Calculated properties

[r2SCAN] As2 Mg1 Ni4 (201) surface [P4₂/mnm, no. 136], treated as non-magnetic: surface energy = 1.29 J/m2
[HSE06] zinc-blende BP [F-43m]: volume = 11.6 Å³/atom; vs experiment: volume 11.68 Å³/atom (diffraction)
[derived from r²SCAN and from the RPA on formation and cohesion (on r²SCAN's orbitals)] Hf2 N1 [P4₂/mnm, no. 136]: disagreement between the RPA's formation energy and the functional's = 0.128 eV per atom
[r2SCAN] Co4 Ga3 Ge1 [Im3̄m, no. 229]: density = 9.17 g/cm³, energy above competing phases = 45 meV/atom, cohesive energy = 4.02 eV/atom, states at Fermi level = 0.25 per eV per atom
[r2SCAN] K2HfO3 [P63/mcm]: net magnetic moment = 0.00 μB/atom
[r2SCAN] Mn4Al11 [P-1]: shear modulus = 79 GPa, Young's modulus = 184 GPa
[r2SCAN] Ge6 Mn6 Sc1 (0001) surface [P6/mmm, no. 191]: work function = 5.02 eV
[r2SCAN] C15 ScIr2 [Fd-3m]: shear modulus = 107 GPa, Young's modulus = 279 GPa
[r2SCAN] In1 Sb1 (110) surface: surface energy = 0.45 J/m2
[HSE06] Ca1 O6 V2 [C2/m, no. 12]: computed band gap = 4.51 eV
[r2SCAN] Ca1 Zn1 [Cmcm, no. 63]: volume = 26.1 Å³/atom
[r2SCAN] Fe15 Mn2 Sm2 [R3̄m, no. 166] (remark: 4f moments left out): net magnetic moment = 2.36 μB/atom